Simulation summary

Within r2SCAN meta-GGA, orthorhombic LuBiS₃ [#62] (temperature: 300) is found to have a κ_L along the highest-κ direction at 300 K (r2SCAN, BTE) of 2.50 W/m-K, an isotropic average of the lattice thermal conductivity tensor at 300 K without isotopic disorder (phonon Boltzmann equation, r2SCAN meta-GGA) of 1.59 W/m-K, a 4-phonon to total scattering rate ratio for heat-carrying modes (phonon BTE, r2SCAN, 300 K) of 8.8 %, a Λ at κ_cum/κ_L = 0.5 (r2SCAN phonon BTE, 300 K) of 12.1 nm, an a-axis lattice thermal conductivity at 300 K (r2SCAN, phonon BTE) of 0.89 W/m-K and a lattice contribution to the thermal conductivity along b at 300 K (Boltzmann transport, r2SCAN meta-GGA) of 2.50 W/m-K.
the tetragonal LiTiGa₆ (1 0 1) surface [#123] was studied in r2SCAN meta-GGA, where its E_vac − E_F equals 4.2 eV.
Within r²SCAN with the gap of HSE06, with independent particles, rhombohedral GaAlAsP [#160] is found to have a highest principal refractive index n_max (1550 nm) of 2.97.
Within r2SCAN meta-GGA, HoTiFe8Co3 [Imm2] is found to have a shear modulus G of 64 GPa and a Young's modulus E of 168 GPa.
stannite-type Cu₂CdSnTe₄ was studied in r²SCAN+rVV10, where its shear modulus G equals 20 GPa and its Young's modulus E equals 54 GPa.
rhombohedral Rb₂BaOsO₆ [#148] was studied in r2SCAN meta-GGA, where its shear modulus G equals 21 GPa and its Young's modulus E equals 56 GPa.
the orthorhombic Fe₆BC (1 0 0) surface [#26] was studied in r2SCAN meta-GGA, where its E_vac − E_F equals 4.7 eV.
Experiment gives LiInSe2 (Pna21) a band gap of 2.83 eV (300 K, UV-vis-NIR transmission). Within HSE06 hybrid DFT, chalcopyrite lithium indium diselenide is found to have a calculated VBM–CBM gap of 2.6 eV.
Within r2SCAN meta-GGA, monoclinic Ag₂GeTeS₂ [#9] is found to have a bulk modulus B of 49 GPa.
orthorhombic Ti₅Co₆In [#65] (transition: Curie) was studied in r²SCAN linear response, where its T_C^MFA (linear response) equals 735 K, its linear-response Curie–Weiss temperature Θ_CW equals 731 K, its spin-wave bandwidth (linear response) equals 830 meV and its linear-response spin-wave stiffness constant equals 993 meV Å².
orthorhombic BaIn [#63] was studied in r²SCAN+rVV10, where its net spin moment equals 0.0 Bohr magnetons per atom.
cubic CdSc₂O₄ [#227] was studied in r2SCAN meta-GGA, where its r2SCAN high-frequency relative permittivity equals 4.19.
cubic AsTe [#225] was studied in r²SCAN+rVV10, where its ρ equals 6.63 g/cc, its ΔE vs. competing phases equals 125 meV/atom, its cohesive energy equals 2.66 eV/atom and its D(E_F) equals 0.48 per eV per atom.
Within r2SCAN meta-GGA, the hexagonal W₅Si₃N (101̄2) surface [#193] is found to have an E_vac − E_F of 4.5 eV.
Within HSE06, on the structure from r²SCAN, of the electrons alone, at long wavelengths, orthorhombic perovskite YGaO₃ is found to have an optical birefringence from the HSE06 hybrid functional of 0.026 and a HSE06 refractive index of 2.002.
TaNbO4 [C2/m] was studied in HSE06 hybrid DFT, where its formation energy from the elements equals -2.7 eV/atom.
Within r2SCAN meta-GGA, triclinic RuMo₂Se₄ [#2] is found to have an a-axis lattice thermal conductivity at 300 K (r2SCAN, phonon BTE) of 9.72 W/m-K, a lattice contribution to the thermal conductivity along b at 300 K (Boltzmann transport, r2SCAN meta-GGA) of 9.64 W/m-K, a phonon thermal conductivity along the c axis at 300 K from r2SCAN Boltzmann transport calculations of 8.40 W/m-K, a Λ at κ_cum/κ_L = 0.5 (r2SCAN phonon BTE, 300 K) of 157.7 nm, an isotropic average of the lattice thermal conductivity tensor at 300 K without isotopic disorder (phonon Boltzmann equation, r2SCAN meta-GGA) of 9.44 W/m-K and a 4-phonon to total scattering rate ratio for heat-carrying modes (phonon BTE, r2SCAN, 300 K) of 1.7 %.
Within r²SCANh, hexagonal ZnWN₂ [#186] is found to have a net spin moment of 0.0 Bohr magnetons per atom.
Within r²SCAN+rVV10 with the gap of HSE06, with independent particles, RbIn5S8 [C2/m] is found to have a largest principal static electronic refractive index n(0) of 2.53 and a single-oscillator energy E_0 of 5.5 eV.
Within r²SCAN+U, orthorhombic Cr₂GeSeO₈ [#65] is found to have a largest site-resolved magnetic moment of 2.33 μ_B, a μ_0M_s of 0.00 T and an energetic preference for ferromagnetism over the lowest-lying alternative ordering of -46 meV per magnetic atom.
otavite (cadmium carbonate) [#167] was studied in HSE06 hybrid DFT, where its calculated VBM–CBM gap equals 4.7 eV.
Within r²SCAN, quasi-harmonic to first order, tetragonal LaCoNiAs₂ [#129] is found to have a r²SCAN orientation-averaged coefficient of linear thermal expansion at 300 K of 13.2 ppm/°C, a r²SCAN mean coefficient of linear thermal expansion (CLTE) between 300 and 1000 K of 13.8 ppm/°C, an average Grüneisen parameter at 300 K (r2SCAN) of 2.12 and an α_V B_T (300 K, r²SCAN) of 5.02 MPa/K.
monoclinic KLa₂NbO₆ [#12] was studied in Boltzmann equation in the hybrid HSE06, where its wave-like tunneling fraction of κ_L at 300 K from the Boltzmann transport equation with HSE06 equals 13.17 %, its max-to-min anisotropy ratio of the phonon thermal conductivity at 300 K from HSE06 BTE calculations equals 1.61, its phonon thermal conductivity κ_ph in the direction where it is lowest, from the Boltzmann equation with HSE06 at 300 K equals 2.53 W/m-K, its phonon ⟨Γ/ω⟩ at 300 K (HSE06, BTE) equals 2.62 % and its HSE06 lattice thermal conductivity κ_lat at 300 K, averaged over x, y and z equals 3.34 W/m-K.
The (131) surface of KTb2CuSe4 [Cmcm] was studied in r2SCAN meta-GGA, where its surface energy σ equals 0.5 J/m2.